Simulation summary

Q: What does MACE-MPA-0 (machine-learned potential) give for In₂Al₂PSb₃ (Pmm2)?
A: The ΔHf is -0.2 eV/atom.

Task: estimate the PBEsol result for PdAuSn₂ (P3̄m1).
Answer: density of states within about 0.2 eV of the Fermi energy 0.337 states/eV per atom and mean carrier speed at the Fermi energy 9.896 10⁵ m/s

Task: estimate the r2SCAN+D4 result for CdSbS2Br (C2/m).
Answer: computed largest eigenvalue gap in the neighborhood of the Fermi level 1.901 eV and computed energy gap between occupied and unoccupied states 1.901 eV

Q: What does PBE give for Ni₃Cu (I4/mmm)?
A: The density of states within about 0.2 eV of the Fermi energy is 1.247 states/eV per atom, the mean carrier speed at the Fermi energy is 2.112 10⁵ m/s, the degree of spin polarisation around EF is -68.40 % and the largest atomic spin magnetic moment is 0.557 Bohr magnetons.

Q: What does PBEsol give for a neutral vacancy on the carbon sublattice (V_C) in Si₂CGe (P3m1) (36-atom cell)?
A: The average outward relaxation of the first-neighbor shell around the defect is -0.243 angstrom and the maximum change in position of a host atom is 1.518 angstrom.

Task: estimate the PBE result for Na₂TaNbO₆ (C2).
Answer: computed Eg 3.9 eV

Q: What does PBE give for the (010) surface of Bi4AsTe4I (C2/m) (8.7 Å film)?
A: The electron affinity χ is 4.5 eV.

Task: estimate the r2SCAN+D3(BJ) result for a phosphorus dopant on a sulfur site (P_S) in In₂SeS (P6₃mc) (1 in 8).
Answer: computed largest eigenvalue gap in the neighborhood of the Fermi level 0.626 eV and computed energy gap between occupied and unoccupied states 0.000 eV

Task: estimate the PBEsol result for a manganese dopant on a titanium site (Mn_Ti) in TiTaC₂ (R3̄m) (1 in 7).
Answer: density of states within about 0.4 eV of the Fermi energy 0.326 states/eV per atom, degree of spin polarisation around EF -3.14 %, net spin magnetisation per cell 1.721 Bohr magnetons and largest atomic spin magnetic moment 1.981 Bohr magnetons

Q: What does PBEsol give for MgZnSiS₄ (Imma)?
A: The atomic volume is 19 Å3/atom.

Q: What does PBE+D3(BJ) give for a phosphorus dopant on a selenium site (P_Se) (next to 3 Hf) in HfZrS₂Se₂ (P3m1) (1 in 8) (remark: doubtful)?
A: The net spin magnetisation per cell is 0.305 Bohr magnetons and the largest atomic spin magnetic moment is 0.053 Bohr magnetons.

Q: What does PET-MAD-S 1.6 (machine-learned potential) give for a zirconium dopant on a tantalum site (Zr_Ta) (3-fold site) in Ta₂NbN₃ (P6̄) (1 in 12)?
A: The substitutional energy is -0.6 eV.

Q: What does HSE06@PBE give for Mo₂S₃Se (C2/m)?
A: The computed Eg is 1.2 eV.
As measured, Mo2S3Se (alloy, P63/mmc) has an optical gap of 1.79 eV (1 layer, photoluminescence).

Task: estimate the LDA result for CoRuNi3Si10 (Imm2).
Answer: atomic volume 13 Å3/atom

Q: What does PBEsol give for NaTaO3 (R-3)?
A: The mean high-frequency relative permittivity is 3.738, the polarization-averaged long-wavelength refractive index is 1.933 and the double refraction (ne − no) is -0.346.

Q: What does LDA give for Au₇Cu (C2/m)?
A: The density of states within about 0.4 eV of the Fermi energy is 0.275 states/eV per atom.

Task: estimate the AM05 result for the (112̄0) surface of WC-type molybdenum mononitride (P6̄m2) (8.6 Å film).
Answer: work function φ 4.4 eV
As measured, MoN (phase not stated) has a work function of 5.33 eV (capacitor top electrode material).

Task: estimate the PBE result for the (001) surface of IrO₂ (iridium dioxide) (P4₂/mnm) (9.5 Å film).
Answer: surface energy γ 2.5 J m-2

Q: What does r2SCAN give for a neutral vacancy on the sodium sublattice (V_Na) in KNaSbNbO₆ (F4̄3m) (40-atom cell, from the pure elements)?
A: The E_f is 4.6 eV.

Task: estimate the r2SCAN result for the (001) surface of NiCoB₂ (P2₁/m) (10.7 Å film).
Answer: surface energy γ 2.4 J m-2

Task: estimate the PBEsol result for the (112̄0) surface of TiRh (R3̄m) (10.2 Å film).
Answer: density of states within about 0.2 eV of the Fermi energy 1.073 states/eV per atom

Task: estimate the PBEsol result for the (112̄0) surface of AlCu (P6̄m2) (6.9 Å film).
Answer: work function φ 4.2 eV

Task: estimate the PBEsol result for Ge₄SnSiN₈ (Pm).
Answer: VRH shear modulus G 60.92 GPa, Young's modulus E in the Hill approximation 164.0 GPa, highest zone-center phonon frequency of the computed cell 949.5 cm⁻¹ and energy relative to the composition-weighted average of Ge₂SiN₄ and Ge₂SnN₄ in their Pm forms 30.43 meV per atom

Q: What does PBE give for Zr₄NiPd₃Sn₄ (P4̄3m)?
A: The polycrystalline longitudinal sound velocity is 4.992 km/s, the speed of sound (shear waves, polycrystal) is 2.732 km/s and the elastic-constant Debye temperature TD is 327.8 K.

Task: estimate the PBEsol result for VNbO4 (P-421m).
Answer: density of states within about 0.4 eV of the Fermi energy 0.383 states/eV per atom, degree of spin polarisation around EF 74.15 % and largest atomic spin magnetic moment 1.276 Bohr magnetons

Task: estimate the MACE-MPA-0 (machine-learned potential) result for Ir2PdNiGe4 (Pm).
Answer: ΔHf -0.3 eV/atom

Task: estimate the PET-MAD-S 1.6 (machine-learned potential) result for CaMg₃F₈ (Pm3̄m).
Answer: atomic volume 11 Å3/atom

Q: What does LDA give for Cu3Zn3P4 (P-43m)?
A: The density of states within about 0.4 eV of the Fermi energy is 0.378 states/eV per atom.

Q: What does r2SCAN give for the (0001) surface of hcp Zn (P63/mmc) (21.6 Å film)?
A: The density of states within about 0.2 eV of the Fermi energy is 0.171 states/eV per atom.

Q: What does revPBE give for the (100) surface of AgCu₂Sn (Pmn2₁) (6.7 Å film) (remark: doubtful: it includes the strain energy of another functional's geometry)?
A: The surface energy γ is 0.7 J m-2.

Task: estimate the PBE+D3(BJ) result for P-gold monobromide.
Answer: lattice parameter a 4.203 angstrom and lattice parameter c 12.37 angstrom
When it is measured, a = 4.296, c = 12.146 Å (diffraction).

Task: estimate the PBE+D3(BJ) result for SbOBr (P4/nmm).
Answer: mean high-frequency relative permittivity 7.375 and polarization-averaged long-wavelength refractive index 2.716